With hybrid DFT (HSE06), we obtain for MgNi₂Ga (P4/mmm) a compression modulus of 118 GPa.
Calculations on TiReSi (P6̄2m) with TPSS yield a ΔH_f of -0.77 eV/atom.
Calculations on BaBe₂As₂ (I4/mmm) with r²SCANh yield a calculated band gap of 0.86 eV.
With PET-MAD-S 1.6 (machine-learned potential), we obtain for MgSc₃Pd₂ (P4/mmm) a lowest optical phonon frequency at Γ (imaginary shown as negative) of 77.70 cm^-1.
Calculations on MoN₂ (P6₃/mmc) (+2.4% strain along [11̄00], no Poisson relaxation) with hybrid DFT (HSE06) yield a calculated band gap of 1.45 eV.
Calculations on AgGaSe₂ (R3̄m) with hybrid DFT (HSE06) yield a calculated band gap of 0.80 eV. Experimentally, AgGaSe2 (I-42d) has a band gap of 1.83 eV.
Calculations on YPt3P (P4mm) (-3% biaxial strain in the (001) plane) with MS-PBEl yield a volume of 16.5 Å³ per atom.
Calculations on Li₃TaO₄ (I4̄2m) with DFT (r2SCAN) yield a volume of 11.3 Å³ per atom. When Li3TaO4 (C2/c) is measured, the volume is 9.43 Å³/atom (293 K, diffraction).
Calculations on NiZrF₆ (Fm3̄m) ((001)-plane biaxial strain: -1.5%) with AM05 yield a volume of 15.6 Å³ per atom.
With hybrid DFT (HSE06), we obtain for Ca₂HgCuP₂ (P6̄m2) a C33 of 73.52 GPa, a C44 of 19.41 GPa, a Voigt-Reuss-Hill Poisson ratio ν_VRH of 0.317, a longitudinal sound velocity v_l (polycrystalline) of 4.195 km s⁻¹, a polycrystalline transverse sound velocity of 2.173 km s⁻¹ and an elastic-constant Debye temperature T_D of 262.2 K.
Calculations on Hf2Rh2AsP (P-4m2) with optB88-vdW yield a C13 of 131.4 GPa, a C33 of 209.0 GPa, a C44 of 67.17 GPa, a Voigt-Reuss-Hill Poisson ratio ν_VRH of 0.346, a longitudinal sound velocity v_l (polycrystalline) of 4.750 km s⁻¹ and a polycrystalline transverse sound velocity of 2.304 km s⁻¹.
Calculations on InGa₂AlSb₄ (R3m) with DFT (r2SCAN) (remark: doubtful: the gap is so narrow that the bands may be crossed or inverted) yield a calculated direct band gap of 0.078 eV.